Calculated properties

We ran HSE06 hybrid DFT on Zr2RuSi2 (#71) (+0.5% [001] uniaxial strain) (remark: without LO-TO splitting) and found that its highest zone-center phonon frequency is 442 cm-1.
We ran DFT (PBEsol) on Ta3NbRh4In2 (#38) (-0.8% isotropic strain within the (010) plane) (remark: without LO-TO splitting) and found that its highest zone-center phonon frequency is 244 cm-1.
We ran r2SCAN meta-GGA on Li2LaBiTe4 (#10) (remark: without LO-TO splitting) and found that its highest zone-center phonon frequency is 196 cm-1.
We ran r2SCAN meta-GGA on L12 TiIr3 (Pm-3m) (-1% biaxial strain in the (111) plane) (remark: without LO-TO splitting) and found that its highest zone-center phonon frequency is 225 cm-1.
When RbKO2 (#15) (+2.25% [001] uniaxial strain) is calculated with r2SCAN meta-GGA (remark: without LO-TO splitting), the highest zone-center phonon frequency is 834 cm-1.
We ran r2SCAN meta-GGA on TiIrCu (#63) (at the lattice parameters of TiCoCu) (remark: without LO-TO splitting) and found that its highest zone-center phonon frequency is 340 cm-1.
When brookite TiO2 ([100], [001] shear strain component = +4.5%) is calculated with HSE06 hybrid DFT (remark: without LO-TO splitting), the highest zone-center phonon frequency is 884 cm-1. In experiments on unstrained TiO2 (rutile, P42/mnm), the highest zone-centre phonon is 826 cm⁻¹ (Raman).
We ran r2SCAN meta-GGA on ScMo5 (C2/m) (+0.75% biaxial strain in the (001) plane) (remark: without LO-TO splitting) and found that its highest zone-center phonon frequency is 289 cm-1.